Formula	Symmetry	Functional	Computed band-gap energy [eV]	measured
CoGa4Al	I4/mcm	r²SCAN	0.00	-
NaScTi2O6	P21/m	PBE0	5.79	-
CdMgBaSb2	Pnma	rev-vdW-DF2	0.50	-
GaCsSb2	Pna21	r2SCAN+rVV10	1.38	-
Ga2MgTe2Se2	R-3m	r2SCAN+rVV10	1.46	-
Au4Gd2O9	P42/mnm	HSE	2.38	-
Na3HTe	Pnma	HSE	3.24	-
BeH2 (beryllium dihydride)	P41212	HSE	6.45	-
SnNi4Mg2Sb	P4/mmm	r²SCAN	0.00	-
Zn7MgO8	P3m1	HSE	2.80	-
Rb2ScH2P2O6Cl	P-3m1	HSE	6.18	-
Bi2Au	P-3m1	r2SCAN+rVV10	0.00	-
NaTl2BiF6	P21/c	HSE	5.25	-
NH4In4IBr4	P-4	an optimally tuned hybrid with spin-orbit coupling	2.54	-
Cu3HgZn2GaSiTe8	P222	HSE	0.95	-
Mg2TeS	R3m	HSE	2.35	-
Mo2WSe2S4	P3m1	HSE06+D3	1.06	-
MoInZnNaN4	Pc	HSE	2.82	-
LaHTe	P-6m2	r²SCAN	2.12	-
AlCdMgBiTe2	P3m1	HSE	1.02	-
CuYTe2	P3m1	DD-r2SCANH with spin-orbit coupling	1.12	CuYTe2 (low-temperature trigonal, P-3m1): band gap 0.6 eV (ceramic)
6H-barium ruthenium trioxide	P63/mmc	r²SCAN	0.00	-
KCu2ScB2S6	P63/m	HSE	2.66	-
GdNbO3	Pca21	HSE	2.21	-